DFT results

In2SeS [P3m1], 2D form, 2-layer slab by PBE+D3(BJ) => cleavage energy 0.31 J/m²
β-cobalt metal, (111)-oriented surface, slab thickness = 10.0 Å by RPBE => total magnetic moment per atom 1.67 μB/atom
Pb2SSe [Pmmm], neutral Se on the S site (Se_S), +0.75% biaxial strain in the (100) plane (cubic {110}), 32-atom supercell, referenced to the pure elements by PBEsol => energy of formation -0.02 eV
MoReS2Se2 [Cm], 2D form, 2-layer slab by optB88-vdW => density of states within about 0.2 eV of the Fermi energy 0.442 states/eV per atom
Cs4TlIn3I8 [P-3m1] by HSE06@PBE => theoretical band gap Eg 3.06 eV
Nb2Mo2Se3S3 [Pm] by WC => density of states within about 0.4 eV of the Fermi energy 0.417 states/eV per atom
Sb2Se3 [Pnma], sheet, 4 layers by LDA => ionization potential 5.21 eV; vs experiment: Sb2Se3 (orthorhombic, Pbnm setting, Pnma): ionisation energy 5.13 eV ((100) face, XPS valence band edge and secondary electron cut-off)
Ru2Si [Pnma], neutral Ru on the Si site (Ru_Si), 24-atom host supercell, Ru-rich regime by PBEsol => energy of formation 0.69 eV
w-indium mononitride, (11-20)-oriented surface, slab thickness = 7.0 Å by LDA => theoretical band gap Eg 0.52 eV; vs experiment: bulk InN (wurtzite, P63mc): band gap 0.7 eV (298 K, approximate)
pyrochlore cadmium pyrotantalate, Tl replacing Cd (Tl_Cd), on 1 of 8 sublattice sites by PBEsol => a 10.42 Å, mean dopant-site bond length (CN = 2) 2.397 Å, per-atom volume change ΔV/V0 0.861 %
RbKAl2F8 [Cmmm] by PET-MAD-S 1.6 (machine-learned potential) => mean atomic volume 13.4 A^3/atom
Nb3Te4 [P6_3/m], (0001)-oriented surface, slab thickness = 3.6 Å by r2SCAN+rVV10 => density of states within about 0.2 eV of the Fermi energy 0.542 states/eV per atom
V2MnCo [P4/mmm] by PBEsol => frequency of the lowest Γ-point optical mode (negative values denote imaginary frequencies) 182.9 1/cm
NbWS3Se [P3m1], neutral H interstitial (H_i), 24 atoms per supercell, pure elements as reference by LDA (remark: doubtful: it includes the strain energy of another functional's geometry) => energy of formation -0.64 eV
GeSi5C5Sn [P3m1] by LDA => density of states within about 0.4 eV of the Fermi energy 0.124 states/eV per atom
TiS2 [I41/amd], neutral S vacancy, 24-atom cell, S-rich by PET-OMat-S+D3(BJ) (machine-learned potential) => energy of formation 2.17 eV
Li3Al2 [R-3m] by r2SCAN+D3(BJ) => density of states within about 0.2 eV of the Fermi energy 0.184 states/eV per atom
CdGePAs [R3m] by PBE => density of states within about 0.2 eV of the Fermi energy 0.350 states/eV per atom
TaNbP2 [Imm2], (100)-oriented surface, slab thickness = 8.3 Å by PBE => work function 4.73 eV
Ti3Pb, (0001) film, about 10 Å thick, with Sn for the outermost Pb by PBEsol => density of states within about 0.2 eV of the Fermi energy 1.268 states/eV per atom, spin polarization near the Fermi level -3.85 %, maximum atom-resolved spin moment 0.427 Bohr magnetons
α-GeSe [Pnma], sheet, 1 layer by LDA => electron affinity χ 3.69 eV; vs experiment: GeSe (Pnma): electron affinity 4.27 eV (ionisation energy less the band gap)
HfZrTiSe6 [R3], sheet, 2 layers by rev-vdW-DF2 => work function 5.52 eV
Ag2LiCl2Br [P3m1], neutral Li vacancy (V_Li), simulation box of 24 atoms by B3LYP => theoretical energy separation between the highest filled and lowest empty states 0.000 eV, maximum atom-resolved spin moment 0.172 Bohr magnetons
PtCuAl3 [P3m1], neutral Pt vacancy (V_Pt), biaxially strained by +2% in the (0001) plane, supercell of 45 atoms, pure-element chemical potentials by PBE => energy of formation 3.11 eV
gallium monotelluride [R3m], 2D form, 1-layer by LDA => theoretical minimum vertical band gap 2.044 eV; vs experiment: GaTe (P63/mmc): smallest direct gap 1.45 eV (film, optical transmission)
Fe2TeSO8F2 [C2], Ni replacing Fe (Ni_Fe), on 1 of 4 sublattice sites by PBEsol => energy of substitution 1.92 eV
IrCoNiCu [Pmm2], (110)-oriented surface, slab thickness = 8.5 Å by PBE => work function 5.13 eV
InGaAl6As8 [P1] by PBEsol (remark: doubtful) => average electron effective mass 0.10 m_0
Sr2BrCl2I [P-6m2] by HSE06@PBE => theoretical band gap Eg 3.93 eV
Ge2SSe, Al substituting for Ge (next to 2 S and 1 Se) in a sheet, 25% Al by LAK (remark: doubtful) => ionization potential 3.61 eV
Mn2CoAu [P4/mmm] by PBEsol (remark: not the ground state) => frequency of the lowest Γ-point optical mode (negative values denote imaginary frequencies) 123.2 1/cm
thallium monochloride [Cmcm], Pb replacing Tl (Pb_Tl), 8.33% Pb doping, -0.5% biaxial strain in the (100) plane by PBEsol => a 4.211 Å, cell parameter along the b axis 11.82 Å, c-axis lattice parameter 4.640 Å, mean dopant-site bond length (CN = 9) 3.188 Å, per-atom volume change ΔV/V0 -0.073 %